Computed values

* ZrS2 (P63mc): LAK (remark: doubtful: it includes the strain energy of another functional's geometry) ΔH$_f$ -1.80 eV per atom [experiment: ZrS2 (P-3m1): formation enthalpy = -135.3 kcal/mol (298 K)]
* PbCdSSe (R3m): LDA (remark: doubtful: it includes the strain energy of another functional's geometry) ΔH$_f$ -0.49 eV per atom
* NiAs-type MoN (P63/mmc), +3% shear strain between [0001] and [11-20]: MACE-MPA-0 (machine-learned potential) elastic strain energy 5.466 meV/atom, shear stress τ 5.844 GPa
* SnGe$_5$ (P3m1), at 3 GPa: TPSS volume 24.5 Å³ per atom
* fcc Pd: LDA volume 14.2 Å³ per atom [experiment: volume = 14.75 Å³/atom (diffraction)]
* ordered AlP$_{0.25}$As$_{0.75}$ (Pmm2), (001)-plane biaxial strain: +1%: LDA (VWN) calculated bandgap energy 1.25 eV
* KI (Fm-3m), at 1.5 GPa: r²SCAN reciprocal of the direction-averaged inverse hole effective mass 0.963 mₑ, melting temperature T$_m$ 1191 K [experiment: KI (Fm-3m) at ambient pressure: melting point = 680 °C]
* ordered ZnGa$_{1.75}$Al$_{0.25}$ (Amm2): GGA-PBEsol volume 17.8 Å³ per atom
* cubic perovskite CsPbBr$_3$, +5.4% shear deformation between [110] and [001]: GW (G0W0@PBE) calculated min. direct gap 2.409 eV
* AgBiSe$_2$ (I4$_1$/amd): PET-OMat-S (machine-learned potential) relative total energy (P4/mmm phase taken as zero) -49.28 meV/atom
* Hf$_2$ZrTi$_2$N$_5$ (R3m): PET-OMat-S (machine-learned potential) Voigt–Reuss–Hill shear modulus 144.5 GPa, E$_{Hill}$ 363.9 GPa, single-crystal elastic constant C11 433.0 GPa, single-crystal elastic constant C12 147.6 GPa, single-crystal elastic constant C13 173.0 GPa, single-crystal elastic constant C33 412.1 GPa
* TaSe$_2$, sheet, using the MoSe$_2$ cell parameters: GGA-PBE electronic DOS in a window of about ±0.2 eV centered on the Fermi energy 0.894 states/eV per atom
* Cd$_5$S$_2$Se$_2$Te (I$\bar{4}$m2), uniaxial [001] strain of -4.5%: PBEsol+D3 reciprocal of the direction-averaged inverse hole effective mass 0.213 mₑ, elastic strain energy 2.220 meV/atom, uniaxial stress (tension positive) -0.514 GPa
* YLuSi$_2$O$_7$ (C2): LAK calculated bandgap energy 5.22 eV
* θ-Al2Cu (I4/mcm): LDA volume 14.1 Å³ per atom [experiment: volume = 14.96 Å³/atom (diffraction)]
* MgS (P6$_3$mc): GGA-PBE minimum optical phonon frequency ω$_{min}$ at the Γ point (imaginary modes negative) 45.12 cm^-1
* BaCdAsF (P4/nmm), uniaxial [001] strain of +2%: GGA-PBEsol (remark: doubtful) direction-averaged optical dielectric constant 8.560, mean long-wavelength refractive index 2.926
* zinc-blende ZnS (F-43m): GGA-PBE calculated bandgap energy 2.21 eV [experiment: band gap = 3.68 eV (cubic, 298 K)]
* HfZr2WBr12 (R-3m): LDA volume 33.7 Å³ per atom
* ordered Hf$_{0.5}$Zr$_{0.5}$Si (P2$_1$/m), (001)-plane biaxial strain: -0.5%: GGA-PBE volume 17.4 Å³ per atom
* TiSnTaS$_6$ (P3m1), (0001)-plane biaxial strain: -1%: PBE+D3(BJ) volume 19.4 Å³ per atom
* Sb$_2$SeTe$_2$, sheet, uniaxial strain ε$_{xx}$ = +1%, x ∥ shortest lattice vector: PBE+D3(BJ)+SOC (remark: doubtful) VBM depth below vacuum 5.36 eV
* Al$_3$PAs$_2$ (P3m1): MS2 conduction-band effective mass 0.33 mₑ
* ScInN2 (P4/mmm): GW (G0W0@PBE) calculated min. direct gap 1.479 eV
* YSc$_4$N$_5$ (R$\bar{3}$m), uniaxial [0001] strain of -1%: GGA-PBEsol strain averaged over the two transverse directions 0.201 %
* Li$_8$VO$_6$ (R$\bar{3}$), (0001)-plane biaxial strain: +2.25%: CHGNet 0.3.0 (machine-learned potential) volume 8.7 Å³ per atom
* GaBSb$_2$ (C2/m): LDA (remark: without LO-TO splitting) highest phonon wavenumber at q = 0 (without LO–TO splitting) 273 cm^-1
* ZnSnO2 (P4/nmm): HSE06@PBE calculated min. direct gap 2.054 eV
* CuGaF$_4$ (R$\bar{3}$m): GGA-PBEsol theoretical density 5.347 g/cm³, average nearest-neighbour interatomic distance 2.059 angstrom, cell length a 3.614 angstrom, cell parameter along the c axis 17.24 angstrom, avg. NN distance at the Ga site (8 neighbors) 2.087 angstrom
* Pb$_2$ZrRuO$_6$ (C2/m): SevenNet-0 (machine-learned potential) minimum optical phonon frequency ω$_{min}$ at the Γ point (imaginary modes negative) 21.23 cm^-1
* 1T-HfSe2 (P-3m1): rev-vdW-DF2 volume 25.2 Å³ per atom
* trigonal GeSb$_4$Te$_7$: rev-vdW-DF2 volume 31.6 Å³ per atom